Calculations on ordered Ge<sub>0.125</sub>Si<sub>0.875</sub> in #38 with optB86b-vdW (remark: doubtful) yield an electron effective mass m* of 0.32 mₑ.

With PET-OMat-S (machine-learned potential), we obtain for Ta2Nb2ZrWN6 in P-6 a modulus of rigidity (Hill average) of 157.9 GPa, a Young's modulus (Voigt–Reuss–Hill average) of 398.9 GPa, an elastic constant C<sub>11</sub> of 464.9 GPa, an elastic constant C<sub>12</sub> of 207.9 GPa, an elastic constant C<sub>13</sub> of 151.9 GPa and an elastic constant C<sub>33</sub> of 570.0 GPa.

Calculations on KAlHf<sub>2</sub>O<sub>6</sub> in #225 with GGA-PBE yield a density of states within about 0.2 eV of the Fermi energy of 0.487 states/eV per atom, a modulus of rigidity (Hill average) of 69.20 GPa, a Young's modulus (Voigt–Reuss–Hill average) of 179.6 GPa, an elastic constant C<sub>11</sub> of 307.3 GPa, an elastic constant C<sub>12</sub> of 68.11 GPa and an elastic constant C<sub>44</sub> of 47.18 GPa.

With GGA-PBEsol, we obtain for LiNbO<sub>3</sub> in #12 (uniaxial strain ∥ [010]: +1.6%) (remark: doubtful) an electron effective mass m* of 3.54 mₑ.

Calculations on SnSb<sub>7</sub> in #160 (uniaxial strain ∥ [11-20]: +1%) with DFT-LDA yield a density of states within about 0.2 eV of the Fermi energy of 0.333 states/eV per atom, a strain energy of 0.492 meV per atom and a σ (uniaxial, tension positive) of 0.593 GPa.

Calculations on WSeTe in #186 (uniaxial strain ∥ [11-20]: -1%) with DFT-LDA (remark: doubtful) yield an electron effective mass m* of 0.42 mₑ.

Calculations on Fe<sub>2</sub>Co<sub>2</sub>PdNi<sub>3</sub> in #25 (biaxially strained by +1% in the (001) plane) with GGA-PBE yield a magnetic moment of 1.4 μB/atom.

With GGA-PBEsol, we obtain for Ti2GeSi3 in C222 (-0.75% uniaxial strain along [001]) (remark: doubtful: the average over energy may be far from the value at the Fermi level itself, and can even change the other way) a density of states within about 0.4 eV of the Fermi energy of 0.349 states/eV per atom.

Calculations on CaAl<sub>2</sub>HfO<sub>6</sub> in #44 (uniaxial strain ∥ [100]: +2.4%) with PET-OMAD-S (machine-learned potential) yield an atomic volume of 10 Å^3/atom.

With GGA-PBE, we obtain for Nb<sub>2</sub>MnSi<sub>6</sub> in #21 (biaxially strained by +1% in the (001) plane) a magnetic moment of 0.1 μB/atom.

With GGA-PBE, we obtain for Ti<sub>4</sub>NiBi<sub>2</sub> in #140 an atomic volume of 20 Å^3/atom.

With SevenNet-l3i5 (machine-learned potential), we obtain for Mg<sub>7</sub>La in #123 (under biaxial strain of +2% in the (001) plane, other dimensions fixed) a lowest optical phonon frequency at Γ (imaginary shown as negative) of 67.03 cm-1.

Calculations on BaSrZr<sub>2</sub>O<sub>6</sub> in #63 (under biaxial strain of +1.6% in the (001) plane, other dimensions fixed) with GGA-PBE (remark: doubtful) yield a m<sub>h</sub>* (harmonic average over directions) of 2.113 mₑ.

Calculations on MgFeF<sub>4</sub> in #65 (uniaxial strain ∥ [001]: -2.25%) with GGA-PBE yield a magnetic moment of 0.7 μB/atom.

With r2SCAN+D3(BJ), we obtain for ordered Mg<sub>0.5</sub>Zn<sub>0.5</sub>O in #166 (remark: doubtful: it includes the strain energy of another functional's geometry) a structural energy difference relative to the C2 form of -47.52 meV per atom.

With GGA-PBE, we obtain for ordered Ta<sub>0.5</sub>Nb<sub>0.5</sub>P in #44 (+2.25% strain along [010], no Poisson relaxation) a strain energy of 8.000 meV per atom and a σ (uniaxial, tension positive) of 7.117 GPa.

With GGA-PBEsol, we obtain for Mn<sub>2</sub>Ni<sub>4</sub>ZnGe in #12 (uniaxial strain ∥ [001]: -2.4%) a magnetic moment of 1.0 μB/atom.

Calculations on NbP in #109 (biaxially strained by +1.5% in the (110) plane) with GGA-PBE (remark: without LO-TO splitting) yield a highest phonon wavenumber at q = 0 (without LO–TO splitting) of 370 cm-1. In experiments on unstrained NbP (non-centrosymmetric body-centred tetragonal (NbAs type), I41md), the highest zone-centre phonon is 389.2 cm⁻¹ (single crystal, 300 K, polarized micro-Raman).

With HSE06@PBE, we obtain for Sr<sub>2</sub>WO<sub>5</sub> in #62 a theoretical bandgap of 4.6 eV. When Sr2WO5 (Pna21) is measured, the band gap is 4.0 eV (powder, UV-vis diffuse reflectance).

With GGA-PBE, we obtain for BaCaTi2O6 in P4/mmm (-1.6% biaxial strain in the (110) plane) an atomic volume of 12 Å^3/atom.

Calculations on PbSi5Ge6 in Cm with LAK (remark: doubtful) yield an electron effective mass m* of 0.30 mₑ.

With GGA-PBEsol, we obtain for MgZnSe2 in R-3m a theoretical bandgap of 0.3 eV.

With HSE, we obtain for LaVSe<sub>4</sub> in #10 a magnetic moment of 0.3 μB/atom.

Calculations on Zn<sub>2</sub>HfGeO<sub>6</sub> in #146 with mBJ yield an electron effective mass m* of 0.40 mₑ.